Computed values

Measurements on bulk GaS (P63/mmc) find a smallest direct gap of 2.92 eV (modulated reflectance at room temperature). We ran PBE0@PBE on an ultrathin sheet of β-gallium(II) sulfide in P6$_3$/mmc, No. 194 (4 layers) and found that its calculated smallest direct gap is 3.429 eV.
We ran GGA-PBE on the D022 tantalum trialuminide (100) surface (7.7 Å film) and found that its mean distance to the nearest neighbour is 2.713 Å, its distance between the film's outermost nuclei is 5.885 Å and its shortest distance between two atoms is 2.678 Å.
When an ultrathin sheet of Bi$_2$Sb$_2$Se$_3$Te$_3$ in Pm, No. 6 (1 layer) is calculated with PBE+rVV10L (remark: doubtful), the ionization energy is 5.15 eV.
When an ultrathin sheet of FePTe$_3$ is calculated with HSEsol, the calculated band gap is 1.13 eV.
Experiment gives the (110) surface of GaP (F-43m) an electron affinity of 3.74 eV ((110) face, photoemission ionisation energy less the band gap). We ran GGA-PBEsol on the zinc-blende gallium phosphide (110) surface (15.4 Å film) and found that its electron affinity is 4.30 eV.
When a neutral Si vacancy in SrSi2 in R-3m (36-atom cell) is calculated with vdW-DF-C09, the density of states within about 0.4 eV of the Fermi level is 0.308 states/eV per atom.
We ran r²SCAN on the ZrHf$_3$CN (010) surface in Amm2, No. 38 (15.1 Å film) (remark: doubtful: it includes the strain energy of another functional's geometry) and found that its surface energy is 2.26 J/m².
We ran optB86b-vdW on neutral Te$_{\mathrm{i}}$ in BiSbSeTe$_2$ in R3m, No. 160 (35-atom cell, from the pure elements) (remark: doubtful: it includes the strain energy of another functional's geometry) and found that its formation energy is 2.49 eV.
We ran GGA-PBEsol on the (001) surface plane of trogtalite (cobalt diselenide) (8.8 Å film) (remark: doubtful: it includes the strain energy of another functional's geometry) and found that its surface energy is 0.71 J/m².
Experiment gives CoSi2 (Fm-3m) a work function of 4.77 eV (photoemission in ultrahigh vacuum). When the fluorite-type cobalt disilicide (111) surface in Fm-3m, No. 225 (12.3 Å film) is calculated with GGA-PBEsol, the work function is 5.08 eV.
We ran GGA-PBE on the BiTlSeTe (11-20) surface in R3m, No. 160 (8.7 Å film) (remark: doubtful: it includes the strain energy of another functional's geometry) and found that its surface energy is 0.24 J/m².
We ran SevenNet-l3i5 (machine-learned potential) on a neutral In vacancy (site 2 of 3) in In3GaN4 in P3m1 (32-atom cell, from the pure elements) and found that its formation energy is 6.36 eV.